crystal	symmetry	system	measured	functional	remark	result
VRu<sub>3</sub>Ir<sub>2</sub>	Cmcm	(021)-oriented surface	-	r2SCAN	-	vacuum work function 4.94 eV
Cu3Sc2AlO6	R-3c	-	-	r2SCAN	-	bulk modulus 159 GPa
Co<sub>5</sub>Pt<sub>4</sub>	Cmcm	-	-	r2SCAN	-	shear modulus of elasticity 77 GPa; Young's modulus (Y) 208 GPa
pyrochlore Gd<sub>2</sub>Pd<sub>2</sub>O<sub>7</sub>	-	-	-	r2SCAN	-	magnetization M 0.00 Bohr magnetons per atom
rock-salt scandium nitride	Fm-3m	-	bulk modulus = 221 GPa (powder, synchrotron XRD in a diamond anvil cell to 53.9 GPa)	r2SCAN+rVV10	-	bulk modulus 217 GPa
chalcopyrite lithium aluminum telluride	-	(101)-oriented surface	-	r2SCAN+rVV10	-	γ<sub>surf</sub> 0.50 J m⁻²
Re<sub>2</sub>Mn<sub>4</sub>Fe<sub>8</sub>Si<sub>4</sub>Bi<sub>5</sub>	Cmmm	-	-	r2SCAN	-	weighted surface energy of the Wulff shape 0.58 J m⁻²; percentage of total facet area from the dominant form in the equilibrium morphology 35 %; degree of flatness of the equilibrium particle shape 1.12; particle elongation (Gibbs–Wulff construction) 1.36; equilibrium crystal shape (ECS) sphericity Ψ 0.85; formation energy of a 5 nm nanoparticle 0.201 eV atom⁻¹
zinc titanium nitride (ZnTiN<sub>2</sub>)	Pna2<sub>1</sub>	(100)-oriented surface	-	r2SCAN	on (100), C next to Ti, H to N	final-state energy for CH<sub>4</sub> dissociation onto adjacent sites (r2SCAN) -0.82 eV
K<sub>2</sub>Ga<sub>6</sub>Sn<sub>7</sub>Sb<sub>4</sub>	F-43m	(111)-oriented surface	-	r2SCAN+rVV10	may be polar	γ<sub>surf</sub> 0.63 J m⁻²
Tl<sub>2</sub>Pb<sub>2</sub>Se<sub>3</sub>	R-3m	-	-	r2SCAN+rVV10	-	D<sub>calc</sub> 8.39 g/cc; crystal binding energy relative to isolated atoms 3.28 eV atom⁻¹
Ru<sub>3</sub>Pt	Pmma	(001)-oriented surface	-	r2SCAN	-	adsorption energy of intact H<sub>2</sub>O (r²SCAN) -0.30 eV
LaInPo	P4/nmm	-	-	PBEsol	-	enthalpy of formation -0.85 eV atom⁻¹
potassium molybdate (K<sub>2</sub>MoO<sub>4</sub>)	C2/m	(20-1)-oriented surface	-	r2SCAN	-	valence band maximum below the vacuum level 5.13 eV
Al₃NdC₃	P6₃/mmc	(10-10) slab	-	r2SCAN	-	vacuum work function 3.60 eV
CuMgSiPN<sub>4</sub>	I-4	(101)-oriented surface	-	r2SCAN	-	γ<sub>surf</sub> 1.98 J m⁻²
NbCoP	Pnma	-	-	r2SCAN	-	enthalpy of formation -0.88 eV atom⁻¹
CuAsS2	Pnma	-	-	r2SCAN+rVV10	-	D<sub>calc</sub> 4.45 g/cc; E<sub>hull</sub> (compound itself excluded from the hull) 46 meV/atom; crystal binding energy relative to isolated atoms 3.56 eV atom⁻¹
BaBiO<sub>2</sub>Cl	Cmcm	-	band gap = 3.71 eV (powder, UV-vis diffuse reflectance)	HSE06	-	computed lowest direct bandgap 4.36 eV; computed electronic band gap E<sub>g</sub> with SOC included 4.04 eV
Ti<sub>5</sub>Sn<sub>2</sub>B<sub>8</sub>	P-3m1	-	-	r2SCAN	-	enthalpy of formation -0.88 eV atom⁻¹
alpha-ferric oxide	-	-	ordered moment = 5 μB (α, corundum, for Fe), saturation magnetisation = 0.00314 T (hematite, weak moment from spin canting)	HSE06	-	maximum local moment m<sub>max</sub> 3.93 μ_B; magnetic polarization J 0.00 T; E(lowest non-FM order) − E(FM) -245 meV per magnetic atom
MgZn2O3	P31m	(10-10) surface	-	r2SCAN	-	adsorption energy of intact H<sub>2</sub> (r²SCAN) -0.20 eV
Si<sub>2</sub>HCl	P3m1	-	-	HSE06	-	computed band gap E<sub>g</sub> 2.64 eV
silicon diselenide (SiSe<sub>2</sub>)	I-42d	(110)-oriented surface, slab: large	-	the study of adsorption in HSE06+D4 (starting from r2SCAN+rVV10's structures)	-	CO adsorption energy (HSE06+D4) -0.38 eV
RhAg<sub>12</sub>Au<sub>7</sub>Zn<sub>8</sub>	R3m	-	-	r2SCAN	-	average volume per atom 16.4 Å^3/atom